ZnSnO3 (R3c): calculated and measured properties

Lattice constant c: calculated: DFT (PBE) 14.22 Å | expt.: 14.003 Å (powder)
Lattice constant a: calculated: DFT (PBE) 5.35 Å | expt.: 5.262 Å (powder)
Band gap: calculated: DFT (r2SCAN) 1.59 eV; rev-vdW-DF2 0.95 eV; TASK 2.43 eV; DFT (PBEsol) 0.79 eV; DFT (PBE) 1.05 eV; hybrid DFT (HSE06) 2.68 eV; PBE+D3(BJ) 1.04 eV; DFT (LDA) 0.99 eV; PW91 1.08 eV; HSE06@PBE 2.73 eV; SCAN 1.55 eV; PBE0@PBE 3.45 eV | expt.: 3.4 eV